First-principles data

r2SCAN meta-GGA run on LiNbO3-type ZnSnO3 (R3c), +2.25% uniaxial strain along [0001] finished: calculated electronic band gap = 1.9 eV [experimental value: unstrained ZnSnO3 (R3c): band gap 3.4 eV]
DD-RSH-CAM run on beta-cristobalite-type germanium oxide (I-42d), +1.2% axial strain in the [001] direction finished: calculated electronic band gap = 8.6 eV [experimental value: unstrained GeO2 (rutile, P42/mnm): band gap 4.68 eV]
r2SCAN meta-GGA run on NbRh5 (Cmmm), +2.4% (001) biaxial strain finished: calculated electronic band gap = 0.0 eV
HSE06 hybrid DFT run on Li7O2Cl3 (I4/mmm), at 3 GPa finished: calculated electronic band gap = 6.9 eV
MS2 run on BaMgInSn2 (I-4m2) finished: calculated electronic band gap = 0.0 eV
HSE06 hybrid DFT run on MgLaCu2Zn2 (P-3m1) finished: calculated electronic band gap = 0.0 eV
AM05 run on LiBeP (P6_3/mmc) finished: calculated electronic band gap = 1.4 eV
revM11 run on Cs2SnBr4I2 (I4/mmm) finished: calculated electronic band gap = 6.1 eV [experimental value: Cs2SnBr4I2 (alloy, Fm-3m): optical gap 1.63 eV (film, UV-vis-NIR absorption edge)]